Simulation summary

PBEsol gives ScSe (#187) an average volume per atom of 19.9 Å^3/atom. In the lab, ScSe (Fm-3m) shows a volume of 20.09 Å³/atom (diffraction).
r²SCAN+D3(BJ)-ATM predicts that Ti4AgAl3 (I4/mmm) has a theoretical energy gap of 0.00 eV.
rVV10 gives Al4Se3SCl4 (P3m1) a formation enthalpy of -1.30 eV per atom.
PBEsol predicts that ordered BaS<sub>0.25</sub>Se<sub>0.75</sub> (#65) (+2.4% biaxial (100) strain at constant perpendicular cell length) has a lowest Γ-point phonon frequency excluding acoustic modes (imaginary reported as negative) of 54.66 cm-1, an orientationally averaged electronic relative permittivity ε<sub>r</sub>,∞ of 5.241 and a static refractive index n(0) averaged over directions of 2.289.
PET-OMat-S (machine-learned potential) predicts that Ba<sub>2</sub>AlTaO<sub>6</sub> (#225) has an average volume per atom of 13.1 Å^3/atom.
HSE06 gives ScAuTe<sub>2</sub> (#166) a formation enthalpy of -0.90 eV per atom.
PET-OMat-S (machine-learned potential) gives ScTiCo<sub>4</sub> (#216) an average volume per atom of 12.9 Å^3/atom.
DD-PBE0 predicts that BaBeSnO<sub>4</sub> (#8) has a theoretical energy gap of 5.58 eV.
MS1 predicts that LaMnFeGe<sub>2</sub> (#119) (in the LaMnFeSi<sub>2</sub> lattice) (remark: doubtful: a control may not isolate what it is meant to, or may not be quite as described) has a DOS within ~0.2 eV of E<sub>F</sub> of 0.453 states/eV per atom, a spin polarization near the Fermi level of 7.04 % and a maximum local spin moment of 3.469 μ_B.
r2SCAN predicts that Ca<sub>2</sub>Pt<sub>2</sub>Sn (#71) (remark: without LO-TO splitting) has a highest Γ-point phonon frequency of 204 cm-1.
HSE06 gives Be<sub>3</sub>Cd<sub>3</sub>Se<sub>2</sub>Te<sub>4</sub> (#156) a formation enthalpy of -0.47 eV per atom.
SevenNet-0 (machine-learned potential) predicts that In<sub>3</sub>BN<sub>4</sub> (#215) has a bulk modulus K of 149 GPa.
PBEsol predicts that Ru<sub>4</sub>CoNi<sub>5</sub> (#10) has a magnetization M of 0.40 μB/atom.
r²SCAN+rVV10 gives PtSBr<sub>2</sub> (#11) (biaxially strained by +1% in the (100) plane) an average volume per atom of 25.0 Å^3/atom.
r2SCAN gives Sn3C (R-3m) a lowest Γ-point phonon frequency excluding acoustic modes (imaginary reported as negative) of -25.66 cm-1.
HSE06 predicts that Lu<sub>2</sub>SbTe (#160) has a theoretical energy gap of 0.00 eV.